Simulation summary

Calculations on tetragonal CuHf2Sb3 (copper hafnium antimonide) in P-4m2 with rev-vdW-DF2 yield a V/N of 22.2 Å³ per atom. Measurements on CuHf2Sb3 (P-4m2) find a volume of 22.03 Å³/atom (diffraction).